First-principles data

Within a learned potential, on a structure that the potential relaxed and DFT didn't, K₂NaB₃F₁₂ [C2, monoclinic] is found to have a MLIP-relaxed volume (no DFT relaxation) of 15.63 Å3/atom, a formation energy from a machine-learning potential on its own relaxed structure without DFT relaxation of -3.228 eV atom⁻¹ and a MLIP energy above competing phases (MLIP-relaxed structure, no DFT relaxation) of 32 meV/atom.
CsRuPt3P2 [P4/nmm] was studied in a learned potential, on a structure that the potential relaxed and DFT didn't, where its MLIP-relaxed volume (no DFT relaxation) equals 19.86 Å3/atom, its formation energy from a machine-learning potential on its own relaxed structure without DFT relaxation equals -0.446 eV atom⁻¹ and its MLIP energy above competing phases (MLIP-relaxed structure, no DFT relaxation) equals 9 meV/atom.
LiMo₂RhPd₂ [P6̄m2, hexagonal] was studied in a learned potential, on a structure that the potential relaxed and DFT didn't, where its MLIP-relaxed volume (no DFT relaxation) equals 14.31 Å3/atom, its formation energy from a machine-learning potential on its own relaxed structure without DFT relaxation equals -0.102 eV atom⁻¹ and its MLIP energy above competing phases (MLIP-relaxed structure, no DFT relaxation) equals 135 meV/atom.
B₂O₃ [C2/c, monoclinic] was studied in a learned potential, on a structure that the potential relaxed and DFT didn't, where its MLIP-relaxed volume (no DFT relaxation) equals 11.47 Å3/atom, its formation energy from a machine-learning potential on its own relaxed structure without DFT relaxation equals -2.639 eV atom⁻¹ and its MLIP energy above competing phases (MLIP-relaxed structure, no DFT relaxation) equals 48 meV/atom. In experiments on B2O3 (P3121), the volume is 9.05 Å³/atom (diffraction). In experiments on B2O3 (hexagonal, P3121), the formation enthalpy is -1272.8 kJ/mol (298 K).
Within a learned potential, on a structure that the potential relaxed and DFT didn't, Cs₃HfTe₃I [P6₃, hexagonal] is found to have a MLIP-relaxed volume (no DFT relaxation) of 43.70 Å3/atom, a formation energy from a machine-learning potential on its own relaxed structure without DFT relaxation of -1.339 eV atom⁻¹ and a MLIP energy above competing phases (MLIP-relaxed structure, no DFT relaxation) of 12 meV/atom.
Within a learned potential, on a structure that the potential relaxed and DFT didn't, Ba₃ReN₄F [I4/mcm, tetragonal] is found to have a MLIP-relaxed volume (no DFT relaxation) of 17.89 Å3/atom, a formation energy from a machine-learning potential on its own relaxed structure without DFT relaxation of -1.433 eV atom⁻¹ and a MLIP energy above competing phases (MLIP-relaxed structure, no DFT relaxation) of -135 meV/atom.
Hg₂TiS₂ [P3̄m1, trigonal] was studied in a learned potential, on a structure that the potential relaxed and DFT didn't, where its MLIP-relaxed volume (no DFT relaxation) equals 21.49 Å3/atom, its formation energy from a machine-learning potential on its own relaxed structure without DFT relaxation equals -0.808 eV atom⁻¹ and its MLIP energy above competing phases (MLIP-relaxed structure, no DFT relaxation) equals 44 meV/atom.
Li₄CN₂F₂ [Pmna, orthorhombic] was studied in a learned potential, on a structure that the potential relaxed and DFT didn't, where its MLIP-relaxed volume (no DFT relaxation) equals 10.27 Å3/atom, its formation energy from a machine-learning potential on its own relaxed structure without DFT relaxation equals -1.775 eV atom⁻¹ and its MLIP energy above competing phases (MLIP-relaxed structure, no DFT relaxation) equals 52 meV/atom.
K₅Zn₃Sb₃Cl₂ [Cm, monoclinic] was studied in a learned potential, on a structure that the potential relaxed and DFT didn't, where its MLIP-relaxed volume (no DFT relaxation) equals 35.60 Å3/atom, its formation energy from a machine-learning potential on its own relaxed structure without DFT relaxation equals -0.935 eV atom⁻¹ and its MLIP energy above competing phases (MLIP-relaxed structure, no DFT relaxation) equals 96 meV/atom.
Within a learned potential, on a structure that the potential relaxed and DFT didn't, Nd2TiN2S2 [I4/mmm] is found to have a MLIP-relaxed volume (no DFT relaxation) of 16.36 Å3/atom, a formation energy from a machine-learning potential on its own relaxed structure without DFT relaxation of -2.023 eV atom⁻¹ and a MLIP energy above competing phases (MLIP-relaxed structure, no DFT relaxation) of -18 meV/atom.
Within a learned potential, on a structure that the potential relaxed and DFT didn't, Zr3Pb [I4/mmm] is found to have a MLIP-relaxed volume (no DFT relaxation) of 22.54 Å3/atom, a formation energy from a machine-learning potential on its own relaxed structure without DFT relaxation of -0.217 eV atom⁻¹ and a MLIP energy above competing phases (MLIP-relaxed structure, no DFT relaxation) of 40 meV/atom.
Within a learned potential, on a structure that the potential relaxed and DFT didn't, Ca₄Al₃B₃O₁₂Te [P4̄3n, cubic] is found to have a MLIP-relaxed volume (no DFT relaxation) of 14.16 Å3/atom, a formation energy from a machine-learning potential on its own relaxed structure without DFT relaxation of -3.103 eV atom⁻¹ and a MLIP energy above competing phases (MLIP-relaxed structure, no DFT relaxation) of 69 meV/atom.